Simulation summary

Compound	Space group	System	measured	Functional	Remark	Result
gallium antimonide	No. 119	-	GaSb (F-43m): density 5.62 g/cm³ (298 K)	GGA-PBE	-	lattice constant a 5.538 Å; lattice constant c 3.132 Å; theoretical density 6.620 g/cm3; avg. NN distance r_NN 2.878 Å; minimum interatomic distance 2.878 Å
Co2NiSiGe	No. 187	at a (0001) biaxial strain of +1.5%, indices referred to the ordered structure's axes	-	GGA-PBE	-	lattice constant a 3.846 Å; lattice constant c 4.938 Å
ZrSiC2	No. 160	-	-	GGA-PBEsol	-	lattice constant a 3.286 Å; lattice constant c 16.86 Å
wurtzite cadmium sulphide	No. 186	Br_S, 12.5% Br doping	-	GGA-PBE	-	lattice constant a 4.266 Å; lattice constant c 6.994 Å; average nearest-neighbor distance at the 4-coordinate dopant site 2.890 Å; ΔV_atom/V_atom 5.530 %
Sn2S3Se	P3m1	Cl substituting for S (site 2 of 3), under +1% of biaxial strain in the (0001) plane, 1 in 12	-	PBE+D3(BJ)	-	lattice constant a 3.746 Å; lattice constant c 11.70 Å; average nearest-neighbor distance at the 3-coordinate dopant site 2.774 Å; ΔV_atom/V_atom 0.455 %
CaMnAsBi	No. 119	Ni_Mn, ε_biaxial = +3%, strain plane (001) in the ordered-cell basis, doping level 1/10	-	GGA-PBE	-	lattice constant a 4.465 Å; lattice constant c 20.17 Å; average nearest-neighbor distance at the 4-coordinate dopant site 2.518 Å; ΔV_atom/V_atom -0.616 %
Cu4Pt	No. 166	-	-	GGA-PBEsol	-	lattice constant a 2.624 Å; lattice constant c 30.87 Å; theoretical density 12.15 g/cm3; avg. NN distance r_NN 2.518 Å; minimum interatomic distance 2.491 Å
polar orthorhombic zirconium dioxide	-	Nb_Zr, 12.5% Nb doping	-	GGA-PBEsol	-	lattice constant a 5.241 Å; unit cell dimension b 5.033 Å; lattice constant c 5.063 Å; average nearest-neighbor distance at the 7-coordinate dopant site 2.108 Å; ΔV_atom/V_atom -0.928 %
monoclinic sodium hydroxide	-	-	NaOH (Cmcm): density 2.03 g/cm³	r²SCAN	-	lattice constant a 3.379 Å; unit cell dimension b 3.364 Å; lattice constant c 5.672 Å; theoretical density 2.148 g/cm3; avg. NN distance r_NN 1.403 Å; conventional unit cell angle β 106.4 °
AlGa2N3	No. 119	-	-	GGA-PBE	-	lattice constant a 3.185 Å; lattice constant c 13.47 Å
orthorhombic nickel monosilicide	No. 62	-	a = 5.186, b = 3.331 Å (orthorhombic Pnma, Pnma setting, powder XRD, on the paper's own axes)	GGA-PBE	doubtful: the k-mesh, or the interpolation on it, may be too coarse	lattice constant a 5.145 Å; unit cell dimension b 3.389 Å; lattice constant c 5.607 Å
ZrHf2S5Se	No. 8	-	-	PBE+D3(BJ)	-	lattice constant a 13.22 Å; unit cell dimension b 3.631 Å; lattice constant c 8.555 Å; theoretical density 5.740 g/cm3; avg. NN distance r_NN 2.547 Å; conventional unit cell angle β 104.4 °
Ti2NP	No. 166	-	-	GGA-PBE	-	lattice constant a 3.178 Å; lattice constant c 16.98 Å
NbO2	I41/a	-	-	GGA-PBEsol	-	lattice constant a 9.600 Å; lattice constant c 5.990 Å
Sb3GaSe4Te2	No. 8	-	-	r2SCAN+D3(BJ)	-	lattice constant a 19.47 Å; unit cell dimension b 4.031 Å; lattice constant c 7.165 Å; theoretical density 5.976 g/cm3; avg. NN distance r_NN 2.729 Å; conventional unit cell angle β 96.22 °
Sn2Si3	C2/m	Al substituting for Sn (next to 1 Si and 3 Sn), 1 in 12	-	GGA-PBEsol	-	lattice constant a 7.092 Å; unit cell dimension b 4.095 Å; lattice constant c 17.34 Å; average nearest-neighbor distance at the 4-coordinate dopant site 2.547 Å; ΔV_atom/V_atom -1.316 %
HfSnO4	P-4m2	-	-	GGA-PBE	-	lattice constant a 3.594 Å; lattice constant c 5.404 Å; theoretical density 8.591 g/cm3; avg. NN distance r_NN 2.050 Å; average nearest-neighbor distance around Sn (CN = 4) 2.061 Å
ordered GaTe0.5Se0.5	No. 187	Sb_Te, 1 out of 8	-	PBE+D3(BJ)	-	lattice constant a 3.936 Å; lattice constant c 16.26 Å; average nearest-neighbor distance at the 3-coordinate dopant site 2.617 Å; ΔV_atom/V_atom -1.037 %
nickel orthosilicate spinel	-	-	a = 8.02 Å (spinel, high-pressure phase)	GGA-PBEsol	-	lattice constant a 8.022 Å
ordered Sn0.25Ge0.75	No. 156	Sb_Sn, 25% Sb doping	-	r²SCAN	-	lattice constant a 4.183 Å; lattice constant c 6.876 Å; average nearest-neighbor distance at the 4-coordinate dopant site 2.669 Å; ΔV_atom/V_atom 0.915 %
orthorhombic PtSi	Pnma	-	a = 5.61, b = 3.6, c = 5.95 Å (powder, X-ray diffraction, on the paper's own axes), density 12.394 g/cm³ (MnP type, X-ray density)	GGA-PBEsol	-	lattice constant a 5.580 Å; unit cell dimension b 3.603 Å; lattice constant c 5.925 Å; theoretical density 12.44 g/cm3; avg. NN distance r_NN 2.423 Å; minimum interatomic distance 2.423 Å
Sn2Ge2Se3Te	No. 6	-	-	rev-vdW-DF2	-	lattice constant a 4.624 Å; unit cell dimension b 4.089 Å; lattice constant c 11.42 Å; theoretical density 5.745 g/cm3; avg. NN distance r_NN 2.687 Å; conventional unit cell angle β 90.12 °
silica	No. 141	-	SiO2 (hexagonal quartz-like): density 2.65 g/cm³	GGA-PBE	-	lattice constant a 3.525 Å; lattice constant c 8.534 Å; theoretical density 3.763 g/cm3; avg. NN distance r_NN 1.773 Å; minimum interatomic distance 1.773 Å
rock-salt SiC	Fm-3m	Al substituting for Si, 6.25% Al	-	r²SCAN	-	lattice constant a 4.036 Å; average nearest-neighbor distance at the 6-coordinate dopant site 2.079 Å; ΔV_atom/V_atom 0.507 %
In	I4/mmm	Ge substituting for In, 1 in 27	-	LDA	-	lattice constant a 3.273 Å; lattice constant c 4.531 Å; average nearest-neighbor distance at the 12-coordinate dopant site 3.204 Å; ΔV_atom/V_atom -1.234 %
As2Sb2Se3Te3	P-1	-	-	PBE+D3(BJ)	-	lattice constant a 4.034 Å; unit cell dimension b 7.012 Å; lattice constant c 9.807 Å; theoretical density 6.242 g/cm3; avg. NN distance r_NN 2.760 Å; average nearest-neighbor distance around Se (CN = 3) 2.796 Å
MgCdSSe	Pmm2	N substituting for Se (site 1 of 3), 1 in 6	-	GGA-PBEsol	-	lattice constant a 4.137 Å; unit cell dimension b 4.136 Å; lattice constant c 16.84 Å; average nearest-neighbor distance at the 4-coordinate dopant site 2.004 Å; ΔV_atom/V_atom -5.490 %
ordered Ge0.5Si0.5O2	No. 4	-	-	GGA-PBEsol	-	lattice constant a 4.985 Å; unit cell dimension b 5.024 Å; lattice constant c 7.035 Å
Cu3KO2	No. 166	-	-	GGA-PBEsol	-	lattice constant a 6.128 Å; theoretical density 4.446 g/cm3; avg. NN distance r_NN 1.947 Å
AlIn2Ga2P5	I-4m2	Ge substituting for P (next to 4 In), 1 in 25	-	GGA-PBE	-	lattice constant a 4.007 Å; lattice constant c 28.79 Å; average nearest-neighbor distance at the 4-coordinate dopant site 2.585 Å; ΔV_atom/V_atom 0.512 %
ordered Si0.5Sn0.5	No. 119	B_Si (next to 4 Si), 6.67% B doping	-	r²SCAN	-	lattice constant a 4.145 Å; lattice constant c 18.27 Å; average nearest-neighbor distance at the 4-coordinate dopant site 2.135 Å; ΔV_atom/V_atom -2.841 %
Ti2CN	R-3m	Se substituting for N, 25% Se	-	r²SCAN	-	lattice constant a 3.115 Å; lattice constant c 15.37 Å; average nearest-neighbor distance at the 6-coordinate dopant site 2.379 Å; ΔV_atom/V_atom 9.948 %